Computed values

Formula  Symmetry  Theory  Result  measured
β-CrPO4  -  HSE06 hybrid DFT  sizes of the largest moments within atomic spheres (Cr) 2.44 μB  ordered moment = 2.55 μB (for Cr, give or take 0.1, at 5 K, by neutron diffraction, on a powder)
CsOsF8  P4/nmm  HSE06 hybrid DFT  sizes of the largest moments within atomic spheres (Os) 0.51 μB  -
tetragonal Ca1 Mg14 Mn1 O16  P4/mmm  HSE06 hybrid DFT  sizes of the largest moments within atomic spheres (Mn) 4.19 μB  -
Sr3Al2SnO9  P-3m1  HSE06 hybrid DFT  sizes of the largest moments within atomic spheres (O) 0.39 μB  -